First-principles data

| Crystal | Symmetry | Functional | Bulk modulus [GPa] | measured |
|---|---|---|---|---|
| La15Pt44B16 | P4 | r2SCAN | 167 | - |
| PaBO4 | I41/a | r2SCAN | 234 | - |
| BiI3Sr3 | Pm-3m, No. 221 | r2SCAN+rVV10 | 26 | - |
| FeNiPt2 | P4/mmm, No. 123 | r2SCAN | 232 | - |
| ordered Hf0.5Ti0.5Ru | P4/mmm, No. 123 | r2SCAN | 216 | - |
| Cs2O7Sc4 | P21/c, No. 14 | r2SCAN+rVV10 | 90 | - |
| AuBa2Bi | Fm-3m, No. 225 | r2SCAN+rVV10 | 35 | - |
| AlCaO6TiY | P21, No. 4 | r2SCAN | 200 | - |
| CsSc6Se3Te6 | P-31m, No. 162 | r2SCAN+rVV10 | 24 | - |
| Cu2In2NiPd3 | Fmmm, No. 69 | r2SCAN | 154 | - |
| CuGa4V2 | P4/mbm, No. 127 | r2SCAN | 106 | - |
| B5Ir3Ni3 | Cmcm, No. 63 | r2SCAN | 255 | - |
| LiSc2PSe2 | P-3m1 | r2SCAN+rVV10 | 65 | - |
| CIY | C2/m, No. 12 | r2SCAN+D4 | 27 | bulk modulus = 37 GPa (layered monoclinic C2/m, 300 K, neutron powder diffraction under pressure) |
| KNaNb2Te4 | P21/m | r2SCAN+rVV10 | 48 | - |
| Mg4PoSe3 | P-6m2, No. 187 | r2SCAN+rVV10 | 60 | - |
| Br12IrSc7 | R-3, No. 148 | r2SCAN+rVV10 | 27 | - |
| TmZrGa4 | C2/m | r2SCAN | 102 | - |
| AlN3SiZn | I-42d, No. 122 | r2SCAN+rVV10 | 220 | - |
| RuPt2 | P-3m1 | r2SCAN | 289 | - |
| Sc6Cu16Si7 | Fm-3m | LDA | 156 | - |
| As4BBeFe8 | I422, No. 97 | r2SCAN | 118 | - |
| B2 AlCo | Pm-3m, No. 221 | PBEsol | 195 | bulk modulus = 162 GPa (CsCl type) |
| KPt4 | R-3m, No. 166 | r2SCAN | 146 | - |